HSE run on In4AlP4As (space group Cm), neutral antisite Al on the In sublattice (AlIn) (site 3 of 4), 30-atom simulation cell finished: calculated widest gap near the Fermi level = 1.423 eV, calculated gap between filled and empty levels = 1.423 eV
GGA-PBEsol run on half-Heusler NiZnSb, Ag replacing Ni (AgNi), 1 out of 8 finished: density of states within about 0.4 eV of the Fermi level = 0.341 states/eV per atom
HSE06@PBE run on InAlN2 (space group P3m1), (11-20) facet, 9.9 Å slab finished: calculated smallest direct gap = 2.082 eV; vs measured: Al0.5In0.5N (alloy, wurtzite, P63mc): optical gap = 2.56 eV (film, sputtered on sapphire, degenerate n-type 10^20-10^21 cm-3, Burstein-Moss shifted)
GGA-PBE run on PtNiTe2 (space group P-3m1) finished: density of states within about 0.4 eV of the Fermi level = 0.642 states/eV per atom
GGA-PBEsol run on NbTe4 (space group P4/mcc) finished: lattice constant a = 6.487 Å, lattice constant c = 6.787 Å, density = 7.015 g/cm³, mean distance to the nearest neighbour = 2.868 Å, shortest distance between two atoms = 2.868 Å; vs measured: a = 6.499, c = 6.837 Å (subcell of incommensurately modulated structure)
PBE0@PBE run on MgHf2O5 (space group Cmcm), (001) surface, 15.7 Å film finished: calculated smallest direct gap = 6.194 eV
GGA-PBEsol run on Mg3ZnO4 (space group R-3m), (11-20) facet, 7.5 Å slab finished: surface energy = 2.12 J/m2
GGA-PBE run on In3GaO6 (space group R3), Cd replacing Ga (CdGa), 1 out of 4 finished: net spin moment of the cell = 1 μB, largest spin moment on one atom = 0.103 μB
GGA-PBEsol run on FeB-type YNi, (0 1 0) facet, 4.1 Å slab finished: surface energy = 1.38 J/m2
PET-OMat-S (machine-learned potential) run on Sc2InAlO6 (space group R3), Cd replacing Al (CdAl), 1 out of 4 finished: substitution energy = 6.06 eV
GGA-PBE run on TaNbN2 (space group Pm), neutral N vacancy (VN) (site 3 of 6), 24-atom supercell, elemental reference states finished: defect formation energy = 4.45 eV
r²SCAN run on A15 Nb3Si (space group Pm-3n) finished: shear modulus (Hill average) = 74.20 GPa, Young's modulus (Hill average) = 196.9 GPa, elastic constant C11 = 320.8 GPa, elastic constant C12 = 123.9 GPa, elastic constant C44 = 61.33 GPa, Poisson's ratio (Hill average) = 0.327
r²SCAN run on NbWSi4 (space group C2/m), (100) surface, 16.0 Å film finished: work function = 4.36 eV
DFT-LDA run on 4H-tin(IV) sulfide, free-standing 2D crystal, 2 layers thick finished: calculated band gap = 1.27 eV; vs measured: bulk SnS2 (4-layer polytype, P63mc): band gap = 2.22 eV (optical absorption)
GGA-PBEsol run on CsKH2F4 (space group I422), (100) surface, 11.9 Å film (remark: doubtful: the cells may differ in a second way, such as a distortion that only some of them made, so their differences needn't come from the stated change) finished: ionization energy = 7.54 eV
GLLB-SC run on ScAsSe2Te (space group R3m) finished: mean electron mass = 0.15 m_e
GGA-PBEsol run on Au3Zn (space group Pm-3m), (1 1 1) facet, 11.6 Å slab finished: mean distance to the nearest neighbour = 2.820 Å, distance between the film's outermost nuclei = 9.293 Å, shortest distance between two atoms = 2.803 Å
GGA-PBEsol run on TaNb, (100) thin film, ≈10-Å-thick layer, film plane {100} in the underlying cubic frame finished: lattice constant a = 4.631 Å, lattice constant b = 4.647 Å, mean distance to the nearest neighbour = 2.757 Å, height between the outermost atoms = 7.888 Å
PBE+D3(BJ) run on beta-zirconium nitride bromide, free-standing 2D crystal, 2 layers thick finished: cleavage energy = 0.31 J/m2
GGA-PBE run on Sc2GaN3 (space group P-3m1), (10-10) facet, 10.8 Å slab finished: ionization energy = 4.30 eV
GGA-PBEsol run on scheelite SrWO4 (space group I41/a), (001) surface, 5.9 Å film finished: surface energy = 0.44 J/m2
HSEsol run on titanium orthosilicate (space group Cmmm), (1 0 0) facet, 9.4 Å slab finished: electron affinity = 6.50 eV
r²SCAN run on AuCuSn8 (space group C222), (1 0 0) facet, 9.7 Å slab finished: work function = 4.44 eV
LDA (VWN) run on FeB-type titanium monosilicide (space group Pnma), (1 0 0) facet, 9.8 Å slab finished: density of states within about 0.2 eV of the Fermi level = 0.603 states/eV per atom